First-principles data

1. HfSn3SSe7 [#8], uniaxially strained by -0.5% along [010]: rVV10 calculated bandgap 0.00 eV
2. C24H16F4I2N2 [P-1], +1.2% uniaxial strain along [010]: r2SCAN+D3(BJ) harmonic mean of the directional hole effective masses 2.958 m0
3. 4H(b)-TaSe2, biaxially strained by -1.2% in the (10-10) plane: rev-vdW-DF2 calculated bandgap 0.00 eV [experimental value: unstrained TaSe2 (2H, P63/mmc): band gap = 0 eV (a metal, no gap)]
4. 2H delafossite AlCuO2, biaxially strained by +0.5% in the (10-10) plane: HSE06 electron effective mass 0.66 m0
5. CrSO4 [#15]: HSE06 largest local spin magnetic moment μ_spin 3.704 μ_B, median of the optical transition energies 13.79 eV
6. TaLi3O4 [#31], under 5 GPa: HSE06+BSE ground-state direct-exciton binding energy 1.074 eV, lowest optically allowed excitonic transition energy 4.691 eV, n at 589 nm including e–h interaction 1.958
7. Co7Pd [P-6m2], +1% biaxial strain in the (10-10) plane, other dimensions held: TM calculated bandgap 0.00 eV
8. Pb3SeTe2 [Cmmm], at 8 GPa: r2SCAN cell parameter a 5.361 Å, cell length b 15.98 Å, lattice parameter c 3.699 Å, calculated density 10.02 g/cm³, mean nearest-neighbour (NN) spacing 3.181 Å, shortest Pb–neighbor distance in the first coordination shell 3.106 Å
9. ZrFr2H6 [#164]: PET-MAD-S 1.6+D3(BJ) (machine-learned potential) volume 20.3 Å³/atom
10. PbTe [#194], uniaxially strained by -1% along [0001]: GFN1-xTB (tight binding) volume 30.1 Å³/atom [experimental value: unstrained PbTe (Fm-3m): volume = 33.36 Å³/atom (120 K, diffraction)]
11. C2H6N10O2 [P-1], at 4.5 GPa: HLE16 (remark: doubtful) harmonic mean of the directional hole effective masses 3.648 m0
12. AlCu6Ni [#123]: HSE06 volume 12.0 Å³/atom
13. AuIn3Ag8 [#160]: LDA (remark: doubtful: the k-mesh, or the interpolation on it, may be too coarse) DOS near EF (about ±0.4 eV) 0.358 states/eV per atom
14. ReB3 [#166], biaxially strained by -3% in the (0001) plane: PBEsol volume 8.7 Å³/atom
15. antifluorite ReK2Cl6 [#225]: r2SCAN (remark: not the ground state) energy at which optical absorption first reaches 10 per micrometre 3.442 eV, R(589 nm) 10.97 %, real part of the complex refractive index at 589 nm 1.991, extinction coefficient at 589 nm 0.000, real part of the complex refractive index at 193 nm 1.730, extinction coefficient at 193 nm 0.513
16. AlGaSe2 [#187], -3% equibiaxial strain in (0001), other strain components zero: HSE06+D3 calculated Eg^dir 3.118 eV, median of the optical transition energies 6.189 eV, E(ε) − E(0) 18.50 meV atom⁻¹, mean in-plane stress σ∥ (positive = tensile) -4.119 GPa